Calculated properties

formula, symmetry, case, measured, method, calculated max. energy gap near EF [eV], calculated E_LUMO − E_HOMO [eV]
ordered Hf0.25Zr0.75O2, #25, -, -, HSE06@PBE, 6.168, 6.168
BaZrO3 (barium zirconium oxide), #194, "P on the O site (6-fold site), sublattice concentration 1/18", "undoped BaZrO3 (cubic perovskite, Pm-3m): band gap = 4.8 eV (powder, UV-visible spectroscopy)", PBEsol, 0.904, 0.000
Ba2ScTaO6, P4/mmm, "neutral Sc-on-Ba antisite, 30-atom cell", "undoped Ba2ScTaO6 (Fm-3m): band gap = 4.66 eV (powder, diffuse reflectance)", PBE, 2.205, 0.000
ordered ZnS0.5Se0.5, #121, "P on the S site (site 2 of 2), 25% P doping", -, PBEsol, 1.462, 0.000